DFT results

formula; symmetry; case; theory; remark; workfunction [eV]; experimental value
Sb6SSe4Te4; -; Si substituting for Sb (site 3 of 4) in a sheet, 5.56% Si; PBEsol; doubtful; 4.87; -
Fe2CoNi; Imm2; (100) surface, 4.9 Å film; PBE; -; 4.27; -
(001)-oriented rock-salt hafnium nitride surface; Fm-3m; 11.3 Å film; r2SCAN; -; 2.13; HfN (Fm-3m): work function 3.7 eV
(0001)-oriented Nb3S4 surface; P63/m; 6.7 Å film; r2SCAN; -; 4.47; -
GeS2Se2Si; -; Sb_Ge in a sheet, 16.7% Sb; PBEsol; doubtful: the k-mesh, or the interpolation on it, may be too coarse; 5.50; -
(10-10)-oriented MnNiTe2 surface; P-3m1; 13.9 Å film; MS2; doubtful; 4.81; -
(110)-oriented GeNiPtSi surface; P4mm; 4.7 Å film; PBE; -; 4.92; -
(100)-oriented Co2NiSi6 surface; I4/mmm; 5.7 Å film; r2SCAN; -; 4.97; -
(110)-oriented B2 cobalt aluminide surface; -; 14.1 Å film; PBE; -; 4.86; -
(001)-oriented ordered RuGe0.5Si0.5 surface; P21; 4.8 Å film; PBEsol; -; 4.77; -
(111)-oriented Al3Rh surface; Pm-3m; 17.7 Å film; rSCAN; -; 4.40; -
(110)-oriented CoFe2Pd surface; P4/mmm; 5.7 Å film; PBE; -; 4.48; -
S phase (Al2CuMg); -; (001)-oriented surface, 10.7 Å film; r2SCAN; -; 4.29; -
Cu2Ni; -; (010) surface slab, about 7 Å thick, with Au for the outermost Cu; PBEsol+SOC; -; 5.29; -
Ni2GeSi; P21; (100) surface, 13.8 Å film; PBEsol; -; 4.65; -
(0001)-oriented Pt2Si3 surface; P63/mmc; 6.0 Å film; r2SCAN; -; 4.28; -
gallium antimonide; -; (100) surface slab, about 11 Å thick, with As for the outermost Sb; r2SCAN; -; 4.80; -
RuNi; R-3m; (10-10) surface, 5.2 Å film; PBE; -; 4.72; -
(010)-oriented PdSi2Ti surface; Pmn21; 5.7 Å film; PBE; -; 4.51; -
(10-10)-oriented NiAs-type nickel bismuthide surface; -; 7.1 Å film; PBE; -; 4.24; -
LiCa2Mg; Fm-3m; (110) surface, 5.6 Å film; PBE; -; 2.84; -
(11-20)-oriented C2NbSi surface; P3m1; 8.0 Å film; PBEsol; -; 4.12; -
carbon; Fmmm; ultrathin sheet, 1 layer; LAK; -; 4.18; C (P63/mmc): work function 4.8 eV (film, 7 layers, Kelvin probe force microscopy in ultra-high vacuum)
ZnSnN2; P-6m2; (11-20) surface, 5.4 Å film; LDA; -; 4.84; ZnSnN2 (Pna21): work function 4.04 eV (film, (001) face, UPS)
(010)-oriented GeSiW surface; Fmm2; 7.0 Å film; PBE; -; 4.35; -
(110)-oriented CoMnScTa surface; P4mm; 4.3 Å film; r2SCAN; doubtful; 3.75; -
(010)-oriented Ge2NbTi surface; Cmmm; 9.4 Å film; PW91; -; 3.78; -
Mn2SiGe; P21; (100) surface, 13.8 Å film; PBE; -; 4.30; -
4H-NbSe2; P-6m2; sheet, 1 layer; r2SCAN; -; 5.66; NbSe2 (P63/mmc): work function 5.9 eV
Al5Co; -; (001) surface slab, about 13 Å thick ({111} on the underlying cubic axes), with Fe for the outermost Al; PBEsol; -; 4.70; -
Ag3Mg; -; (111) surface slab, about 7 Å thick, with Cd for the outermost Mg; PBEsol; -; 4.49; -
titanium(III) oxychloride; Pmmn; ultrathin sheet, 2 layers; rVV10; -; 5.30; -